With PET-MAD-S 1.6 (machine-learned potential), we obtain for tetragonal Sc$_{2}$RhZn (P4/mmm) a Voigt–Reuss–Hill shear modulus of 42.87 GPa, an E$_{Hill}$ of 112.3 GPa, an elastic stiffness constant C$_{11}$ of 148.0 GPa, an elastic stiffness constant C$_{12}$ of 82.60 GPa, an elastic stiffness constant C$_{13}$ of 71.65 GPa and an elastic stiffness constant C$_{33}$ of 138.0 GPa.

With PET-OMat-S (machine-learned potential), we obtain for GePbSi2C3Sn (Cm) a Voigt–Reuss–Hill shear modulus of 56.13 GPa, an E$_{Hill}$ of 143.7 GPa, an ω$_{max}$(Γ) of the simulation cell of 711.0 cm⁻¹, a mixing energy relative to GeSi$_{3}$C$_{3}$Sn and GePb$_{3}$C$_{3}$Sn in the Cm structure of 65.74 meV atom⁻¹, a ν (Hill average) of 0.280 and a longitudinal sound velocity v$_{l}$ (polycrystalline) of 5.404 km/s.

With SevenNet-0 (machine-learned potential), we obtain for rhombohedral Sc$_{3}$O (R-3c) a Voigt–Reuss–Hill shear modulus of 21.40 GPa, an E$_{Hill}$ of 60.32 GPa, an elastic stiffness constant C$_{11}$ of 139.3 GPa, an elastic stiffness constant C$_{12}$ of 97.27 GPa, an elastic stiffness constant C$_{13}$ of 89.18 GPa and an elastic stiffness constant C$_{33}$ of 165.3 GPa.

Calculations on cubic Sr$_{4}$Zn (Pm-3m) with PET-OMat-S (machine-learned potential) yield a Voigt–Reuss–Hill shear modulus of 6.02 GPa, an E$_{Hill}$ of 15.78 GPa, an elastic stiffness constant C$_{11}$ of 21.78 GPa, an elastic stiffness constant C$_{12}$ of 9.85 GPa, an elastic stiffness constant C$_{44}$ of 6.07 GPa and a ν (Hill average) of 0.310.

Calculations on tetragonal LuRu$_{2}$P$_{2}$ (I4/mmm) with SevenNet-0 (machine-learned potential) yield a Voigt–Reuss–Hill shear modulus of 29.21 GPa, an E$_{Hill}$ of 82.40 GPa, an elastic stiffness constant C$_{11}$ of 225.3 GPa, an elastic stiffness constant C$_{12}$ of 131.8 GPa, an elastic stiffness constant C$_{13}$ of 110.7 GPa and an elastic stiffness constant C$_{33}$ of 226.9 GPa.

Calculations on monoclinic Sr$_{2}$SnPbO$_{6}$ (Cm) with PBEsol yield a Voigt–Reuss–Hill shear modulus of 29.04 GPa, an E$_{Hill}$ of 79.50 GPa, an ω$_{max}$(Γ) of the simulation cell of 639.0 cm⁻¹, a mixing energy relative to SrSnO$_{3}$ and SrPbO$_{3}$ in the C2/m structure of 2.322 meV atom⁻¹, a ν (Hill average) of 0.369 and a longitudinal sound velocity v$_{l}$ (polycrystalline) of 4.689 km/s.

Calculations on cubic BaSrGe$_{2}$O$_{6}$ (Fm-3m) with PBEsol yield a Voigt–Reuss–Hill shear modulus of 122.3 GPa, an E$_{Hill}$ of 296.2 GPa, a ν (Hill average) of 0.211, a longitudinal sound velocity v$_{l}$ (polycrystalline) of 7.042 km/s, a polycrystalline shear wave velocity of 4.261 km/s and a θ$_{D}$ from the mean sound velocity of 621.3 K.

Calculations on tetragonal AuCuZnAl (P4mm) with PET-OMat-S (machine-learned potential) yield a Voigt–Reuss–Hill shear modulus of 22.14 GPa, an E$_{Hill}$ of 62.29 GPa, an elastic stiffness constant C$_{11}$ of 112.3 GPa, an elastic stiffness constant C$_{12}$ of 106.7 GPa, an elastic stiffness constant C$_{13}$ of 107.2 GPa and an elastic stiffness constant C$_{33}$ of 157.8 GPa.

With MACE-MPA-0 (machine-learned potential), we obtain for Sr6SeSTe4 (C2/m, #12) a Voigt–Reuss–Hill shear modulus of 22.07 GPa, an E$_{Hill}$ of 54.66 GPa, an ω$_{max}$(Γ) of the simulation cell of 188.7 cm⁻¹, a mixing energy relative to Sr$_{3}$SeTe$_{2}$ and Sr$_{3}$STe$_{2}$ in the P-3m1 structure of 0.949 meV atom⁻¹, a ν (Hill average) of 0.238 and a longitudinal sound velocity v$_{l}$ (polycrystalline) of 3.764 km/s.

Calculations on cubic ZrAuCuIn (F-43m) with PET-MAD-S 1.6 (machine-learned potential) yield a Voigt–Reuss–Hill shear modulus of 31.36 GPa, an E$_{Hill}$ of 86.49 GPa, an elastic stiffness constant C$_{11}$ of 140.7 GPa, an elastic stiffness constant C$_{12}$ of 108.3 GPa, an elastic stiffness constant C$_{44}$ of 48.69 GPa and a ν (Hill average) of 0.379.

In experiments on ZnGa2O4 (Fd-3m), the Young's modulus is 227 GPa (polycrystal). With MACE-MPA-0 (machine-learned potential), we obtain for orthorhombic zinc gallate (Imma) a Voigt–Reuss–Hill shear modulus of 72.53 GPa, an E$_{Hill}$ of 190.9 GPa, a ν (Hill average) of 0.316, a longitudinal sound velocity v$_{l}$ (polycrystalline) of 6.737 km/s, a polycrystalline shear wave velocity of 3.493 km/s and a θ$_{D}$ from the mean sound velocity of 527.8 K.

Calculations on orthorhombic Co$_{9}$CuPd$_{2}$ (Immm) with EAM (force field) yield a Voigt–Reuss–Hill shear modulus of 53.54 GPa, an E$_{Hill}$ of 145.1 GPa, an ω$_{max}$(Γ) of the simulation cell of 286.6 cm⁻¹, a mixing energy relative to Co$_{3}$Pd and Co$_{3}$Cu in the I4/mmm structure of 3.013 meV atom⁻¹, a ν (Hill average) of 0.356 and a longitudinal sound velocity v$_{l}$ (polycrystalline) of 5.057 km/s.

With MACE-MPA-0 (machine-learned potential), we obtain for cubic MgIn$_{3}$O (Pm-3m) a Voigt–Reuss–Hill shear modulus of 10.69 GPa, an E$_{Hill}$ of 27.72 GPa, an elastic stiffness constant C$_{11}$ of 61.02 GPa, an elastic stiffness constant C$_{12}$ of 3.58 GPa, an elastic stiffness constant C$_{44}$ of 4.70 GPa and a ν (Hill average) of 0.297.

With PET-OMat-S (machine-learned potential), we obtain for Co3RuGeSi3 (R3) a Voigt–Reuss–Hill shear modulus of 93.73 GPa, an E$_{Hill}$ of 242.6 GPa, an elastic stiffness constant C$_{11}$ of 316.2 GPa, an elastic stiffness constant C$_{12}$ of 129.7 GPa, an elastic stiffness constant C$_{13}$ of 132.7 GPa and an elastic stiffness constant C$_{33}$ of 344.7 GPa.

Calculations on ordered Cd0.25Hg0.75S0.25Se0.25Te0.5 (Cm, No. 8) with PET-MAD-S 1.6 (machine-learned potential) yield a Voigt–Reuss–Hill shear modulus of 12.63 GPa, an E$_{Hill}$ of 34.59 GPa, a ν (Hill average) of 0.369, a longitudinal sound velocity v$_{l}$ (polycrystalline) of 2.922 km/s, a polycrystalline shear wave velocity of 1.331 km/s and a θ$_{D}$ from the mean sound velocity of 141.5 K.

Calculations on tetragonal MgCu$_{2}$B$_{2}$ (I4/mmm) with MACE-MPA-0 (machine-learned potential) yield a Voigt–Reuss–Hill shear modulus of 54.69 GPa, an E$_{Hill}$ of 139.2 GPa, an elastic stiffness constant C$_{11}$ of 174.4 GPa, an elastic stiffness constant C$_{12}$ of 68.02 GPa, an elastic stiffness constant C$_{13}$ of 70.49 GPa and an elastic stiffness constant C$_{33}$ of 154.7 GPa.

In the lab, MgCO3 (R-3c) shows a shear modulus of 68 GPa (Voigt-Reuss-Hill average of ultrasonic constants), a Young's modulus of 169.7 GPa (magnesite), a C11 of 259 GPa (magnesite, 298 K), a C12 of 75.6 GPa (ultrasonic) and a C13 of 58.8 GPa (ultrasonic). With r2SCAN, we obtain for magnesite (MgCO3) (R-3c) a Voigt–Reuss–Hill shear modulus of 73.73 GPa, an E$_{Hill}$ of 183.7 GPa, an elastic stiffness constant C$_{11}$ of 276.2 GPa, an elastic stiffness constant C$_{12}$ of 78.27 GPa and an elastic stiffness constant C$_{13}$ of 62.46 GPa.

Calculations on orthorhombic magnesium tungsten oxide (Cmcm) with PET-OMAD-S (machine-learned potential) yield a Voigt–Reuss–Hill shear modulus of 39.82 GPa, an E$_{Hill}$ of 97.00 GPa, a ν (Hill average) of 0.218, a longitudinal sound velocity v$_{l}$ (polycrystalline) of 4.407 km/s, a polycrystalline shear wave velocity of 2.646 km/s and a θ$_{D}$ from the mean sound velocity of 368.3 K.

Calculations on orthorhombic MgAgAsO$_{4}$ (Cmcm) with PBEsol yield a Voigt–Reuss–Hill shear modulus of 40.01 GPa, an E$_{Hill}$ of 106.8 GPa, a ν (Hill average) of 0.335, a longitudinal sound velocity v$_{l}$ (polycrystalline) of 5.473 km/s and a polycrystalline shear wave velocity of 2.728 km/s.

With PET-OMAD-S (machine-learned potential), we obtain for Sn3Si2 (Imm2) a Voigt–Reuss–Hill shear modulus of 22.31 GPa, an E$_{Hill}$ of 58.75 GPa, a ν (Hill average) of 0.317, an empirical Vickers hardness estimate of 3.368 GPa, a longitudinal sound velocity v$_{l}$ (polycrystalline) of 4.143 km/s and a polycrystalline shear wave velocity of 2.145 km/s.

Calculations on orthorhombic Ba$_{2}$Ag$_{2}$SO$_{3}$ (Fmmm) with MACE-MPA-0 (machine-learned potential) yield a Voigt–Reuss–Hill shear modulus of 29.53 GPa, an E$_{Hill}$ of 77.25 GPa, an ω$_{max}$(Γ) of the simulation cell of 482.6 cm⁻¹, a ν (Hill average) of 0.308, a longitudinal sound velocity v$_{l}$ (polycrystalline) of 4.239 km/s and a polycrystalline shear wave velocity of 2.233 km/s.

With PET-OMAD-S (machine-learned potential), we obtain for tetragonal In$_{4}$PAsBi$_{2}$ (P-42m) a Voigt–Reuss–Hill shear modulus of 17.38 GPa, an E$_{Hill}$ of 46.20 GPa, an elastic stiffness constant C$_{11}$ of 59.92 GPa, an elastic stiffness constant C$_{12}$ of 36.73 GPa, an elastic stiffness constant C$_{13}$ of 37.48 GPa and an elastic stiffness constant C$_{33}$ of 61.37 GPa.

With PET-OMat-S (machine-learned potential), we obtain for Rb2TeBr4I2 (I4/m) a Voigt–Reuss–Hill shear modulus of 3.42 GPa, an E$_{Hill}$ of 8.74 GPa, an elastic stiffness constant C$_{11}$ of 10.95 GPa, an elastic stiffness constant C$_{12}$ of 2.74 GPa, an elastic stiffness constant C$_{13}$ of 4.90 GPa and an elastic stiffness constant C$_{33}$ of 13.05 GPa.

Calculations on orthorhombic Mg$_{3}$HgO$_{4}$ (Cmmm) with PBEsol yield a Voigt–Reuss–Hill shear modulus of 57.15 GPa, an E$_{Hill}$ of 151.9 GPa, a ν (Hill average) of 0.329, a longitudinal sound velocity v$_{l}$ (polycrystalline) of 5.875 km/s and a polycrystalline shear wave velocity of 2.966 km/s.

Calculations on rhombohedral Cs$_{3}$Li$_{3}$Sb$_{2}$ (R-3m) with PBEsol yield a Voigt–Reuss–Hill shear modulus of 4.90 GPa, an E$_{Hill}$ of 13.08 GPa, an elastic stiffness constant C$_{11}$ of 22.46 GPa, an elastic stiffness constant C$_{12}$ of 8.39 GPa and an elastic stiffness constant C$_{13}$ of 8.94 GPa.

Calculations on rhombohedral RbCO$_{3}$ (R-3c) with HISS yield a Voigt–Reuss–Hill shear modulus of 4.72 GPa, an E$_{Hill}$ of 12.78 GPa, an elastic stiffness constant C$_{11}$ of 26.33 GPa, an elastic stiffness constant C$_{12}$ of 11.50 GPa, an elastic stiffness constant C$_{13}$ of 12.03 GPa and an elastic stiffness constant C$_{33}$ of 14.33 GPa.

Calculations on K2Ca2I5Br (Amm2) with PET-OMat-S+D3(BJ) (machine-learned potential) yield a Voigt–Reuss–Hill shear modulus of 8.49 GPa, an E$_{Hill}$ of 22.06 GPa, an ω$_{max}$(Γ) of the simulation cell of 200.3 cm⁻¹, a mixing energy relative to KCaBr$_{3}$ and KCaI$_{3}$ in the Cmcm structure of -2.502 meV atom⁻¹, a ν (Hill average) of 0.299 and a longitudinal sound velocity v$_{l}$ (polycrystalline) of 2.776 km/s.

With PET-OMat-S (machine-learned potential), we obtain for rhombohedral Gd$_{2}$B (R-3m) a Voigt–Reuss–Hill shear modulus of 11.57 GPa, an E$_{Hill}$ of 31.22 GPa, an elastic stiffness constant C$_{11}$ of 70.77 GPa, an elastic stiffness constant C$_{12}$ of 27.66 GPa, an elastic stiffness constant C$_{13}$ of 25.09 GPa and an elastic stiffness constant C$_{33}$ of 35.28 GPa.

Calculations on Al3InPAsSb2 (Cm) with MACE-MPA-0 (machine-learned potential) yield a Voigt–Reuss–Hill shear modulus of 27.40 GPa, an E$_{Hill}$ of 71.21 GPa, an ω$_{max}$(Γ) of the simulation cell of 367.1 cm⁻¹, a mixing energy relative to In$_{4}$PAsSb$_{2}$ and Al$_{4}$PAsSb$_{2}$ in the I-42m structure of 4.573 meV atom⁻¹, a ν (Hill average) of 0.300 and an empirical Vickers hardness estimate of 4.137 GPa.

Calculations on tetragonal MgCdSi$_{2}$P$_{4}$ (I-4) with PET-OMat-S (machine-learned potential) yield a Voigt–Reuss–Hill shear modulus of 35.86 GPa, an E$_{Hill}$ of 92.37 GPa, an ω$_{max}$(Γ) of the simulation cell of 461.6 cm⁻¹, a ν (Hill average) of 0.288, a longitudinal sound velocity v$_{l}$ (polycrystalline) of 6.264 km/s and a polycrystalline shear wave velocity of 3.417 km/s.

With PET-OMAD-S (machine-learned potential), we obtain for CsRbTeSe (P3m1) a Voigt–Reuss–Hill shear modulus of 7.07 GPa, an E$_{Hill}$ of 18.03 GPa, an elastic stiffness constant C$_{11}$ of 26.81 GPa, an elastic stiffness constant C$_{12}$ of 13.96 GPa, an elastic stiffness constant C$_{13}$ of 5.98 GPa and an elastic stiffness constant C$_{33}$ of 19.06 GPa.

Calculations on trigonal HgZn$_{5}$Te$_{6}$ (P3m1) with Stillinger-Weber (force field) yield a Voigt–Reuss–Hill shear modulus of 18.88 GPa, an E$_{Hill}$ of 50.28 GPa, an elastic stiffness constant C$_{11}$ of 78.14 GPa, an elastic stiffness constant C$_{12}$ of 38.21 GPa, an elastic stiffness constant C$_{13}$ of 34.66 GPa and an elastic stiffness constant C$_{33}$ of 76.97 GPa.